Q: What does r2SCAN give for iron monoaluminide (space group Imma, orthorhombic) (at 2 GPa)?
A: The density of states within about 0.2 eV of the Fermi level is 0.536 states/eV per atom, the mean Fermi velocity is 4.065 10⁵ m/s, the spin polarisation near the Fermi level is -50.15 % and the largest spin moment on one atom is 2.387 μB.
When FeAl (Pm-3m) at ambient pressure is measured, the ordered moment is 0 μB (for Fe).

Task: estimate the r2SCAN result for Pt₄Si (space group I4/m, tetragonal).
Answer: density of states within about 0.2 eV of the Fermi level 0.645 states/eV per atom

Task: estimate the PBEsol result for RuRh₂Pd (space group P4/mmm, tetragonal).
Answer: density of states within about 0.2 eV of the Fermi level 1.117 states/eV per atom, mean Fermi velocity 4.476 10⁵ m/s, shear modulus (Hill average) 149.6 GPa, Young's modulus (Hill average) 380.2 GPa, elastic constant C11 539.9 GPa and elastic constant C12 110.5 GPa

Task: estimate the r2SCAN-L result for Pd3Ga2B (space group Pmm2).
Answer: density of states within about 0.2 eV of the Fermi level 0.338 states/eV per atom

Task: estimate the OFR2 result for ZrMgSi (space group P6̄m2, hexagonal) (on the lattice of ZrZnSi).
Answer: density of states within about 0.2 eV of the Fermi level 0.166 states/eV per atom and mean Fermi velocity 4.184 10⁵ m/s

Task: estimate the WC result for BaZnGa (space group P-6m2).
Answer: density of states within about 0.2 eV of the Fermi level 0.919 states/eV per atom and mean Fermi velocity 3.686 10⁵ m/s

Task: estimate the LDA result for TiMoSe3Te (space group P3m1).
Answer: density of states within about 0.2 eV of the Fermi level 0.392 states/eV per atom

Task: estimate the r2SCAN result for Cu3Au-type Pt₃Mg.
Answer: density of states within about 0.2 eV of the Fermi level 0.853 states/eV per atom and mean Fermi velocity 4.641 10⁵ m/s

Task: estimate the HSE03 result for CrB-type tantalum monoboride (+4.5% shear strain between [100] and [010]).
Answer: density of states within about 0.2 eV of the Fermi level 0.190 states/eV per atom, mean Fermi velocity 7.110 10⁵ m/s, energy relative to the unstrained cell 18.02 meV/atom and shear stress 11.51 GPa

Q: What does HSE06 give for γ′-Ni3Al (space group Pm-3m) (+1.6% biaxial strain in the (001) plane)?
A: The density of states within about 0.2 eV of the Fermi level is 0.230 states/eV per atom, the spin polarisation near the Fermi level is 18.88 %, the largest spin moment on one atom is 0.552 μB, the energy relative to the unstrained cell is 3.585 meV/atom and the mean in-plane stress, positive in tension is 2.958 GPa.
Experimentally, unstrained Ni3Al (cubic Cu3Au type (L1_2), Pm-3m) has an ordered moment of 0.075 μB (for Ni, magnetisation).

Q: What does LAK give for PdIn₂ (space group P4/mmm, tetragonal)?
A: The density of states within about 0.2 eV of the Fermi level is 0.371 states/eV per atom and the mean Fermi velocity is 10.13 10⁵ m/s.

Task: estimate the HSE06 result for Pd₃Si₂ (space group R3̄m, rhombohedral).
Answer: density of states within about 0.2 eV of the Fermi level 0.363 states/eV per atom

Task: estimate the r2SCAN result for TaSi (space group P6̄m2, hexagonal) (on the lattice of TaAs).
Answer: density of states within about 0.2 eV of the Fermi level 1.040 states/eV per atom and mean Fermi velocity 2.917 10⁵ m/s

Q: What does HSE06 give for palladium silicide (space group Fm3̄m, cubic)?
A: The density of states within about 0.2 eV of the Fermi level is 0.513 states/eV per atom and the mean Fermi velocity is 6.469 10⁵ m/s.

Q: What does vdW-DF3-opt2 give for ordered Ge₀.₇Sn₀.₃ (space group Imm2, orthorhombic)?
A: The density of states within about 0.2 eV of the Fermi level is 0.087 states/eV per atom.

Task: estimate the LDA result for LaCu₄Pd (space group F4̄3m, cubic) (on the lattice of LaPt4Pd).
Answer: density of states within about 0.2 eV of the Fermi level 0.698 states/eV per atom